{"formula": "Tl4SnS3", "sg": "P21/c", "xc": "r2SCAN+rVV10", "volume per atom [Å³/atom]": 27.7, "measured": "Tl4SnS3 (P4/ncc): volume 27.26 Å³/atom (diffraction)"}
{"formula": "B1 C1 Ti2", "sg": "Pmma, no. 51", "xc": "r2SCAN", "formation energy per atom [eV per atom]": -0.94}
{"formula": "B4 Cr5", "sg": "P-4m2, no. 115", "xc": "r2SCAN", "volume per atom [Å³/atom]": 8.7}
{"formula": "Ga1 Li1 Sn7", "sg": "P-43m, no. 215", "xc": "r2SCAN+rVV10", "formation energy per atom [eV per atom]": -0.10}